Simulation summary

PBE gives an Al-for-Ge substitution in GeSb2Te4 [R-3m, No. 166] (sublattice concentration 1/4) a DOS within ~0.4 eV of EF of 0.447 states/eV per atom.
PBEsol gives MgTe [P6_3mc, No. 186] a formation energy of -0.82 eV per atom. Experiment gives MgTe (wurtzite (B4), P63mc) a formation enthalpy of -208 kJ/mol (298 K).
WC gives the (10-10) surface of wurtzite ZnS [P63mc] (9.8 Å film) (remark: doubtful: it includes the strain energy of another functional's geometry) a specific surface energy of 0.46 J/m2.
LAK predicts that a B-for-C substitution (site 2 of 2) in Ta2HfC3 [Immm, No. 71] (6.67% B doping) has a DOS within ~0.4 eV of EF of 0.248 states/eV per atom.
r2SCAN+D3(BJ)-ATM gives the Hf3ZrO8 (100) surface [Cmmm, No. 65] (6.8 Å thick film) a conduction band minimum below the vacuum level of 3.18 eV.
r2SCAN+D3(BJ) predicts that W2S3Se [Pm] has a hole effective mass mh* harmonically averaged over directions of 0.693 m_e.
LDA predicts that As2Se3 [C2/m] has an electron band mass of 0.20 m_e. Measurements on As2Se3 (phase not stated) find an electron mass of 0.36 m_e.
PBEsol gives Bi2Ag2KCs3 [Pm, No. 6] a hole effective mass mh* harmonically averaged over directions of 4.059 m_e and an energy relative to the composition-weighted average of K2AgBi and Cs2AgBi in their Cmcm forms of 7.663 meV per atom.
r²SCAN gives ZnNaAs [P4/nmm, No. 129] a cell length a of 4.139 angstrom and a unit cell dimension c of 7.030 angstrom. Experimentally, it has a = 4.176 Å.
LDA (VWN) predicts that VAlSe4 [P2/m, No. 10] has a DOS within ~0.2 eV of EF of 0.476 states/eV per atom and a maximum local spin moment of 0.000 μB.
LDA gives a nanosheet of BiSbSe2Te [R3m, No. 160] (2L) a calculated energy band gap of 0.28 eV. As measured, bulk BiSbSe2Te (phase not stated) has a band gap of 0.3 eV (single crystal, approximate, bulk gap of topological insulator).
r²SCAN gives the (110) surface of HfMoN2O2 [C2/m] (11.2 Å film) (remark: doubtful: the cells may differ in a second way, such as a distortion that only some of them made, so their differences needn't come from the stated change) a specific surface energy of 0.60 J/m2.
PBE gives a neutral missing Ag atom (next to 9 Ag and 3 Au) in Ag3Au [P-6m2, No. 187] (36 atoms/cell) a DOS within ~0.4 eV of EF of 0.302 states/eV per atom.
LDA predicts that a neutral missing Si atom (site 2 of 4) in SnSi4C5 [R3m, No. 160] (40 atoms/cell) (remark: doubtful) has a total magnetization of the cell of 0.178 μB and a maximum local spin moment of 0.098 μB.
SevenNet-l3i5 (machine-learned potential) predicts that NbHf3N4 [Pm-3m, No. 221] has a highest Gamma-point phonon wavenumber of the calculated cell of 514.5 1/cm.
PBEsol predicts that a Zn-for-Si substitution (site 2 of 2) in Pd2Si [P31m, No. 157] (sublattice concentration 1/9) has a DOS within ~0.4 eV of EF of 0.305 states/eV per atom.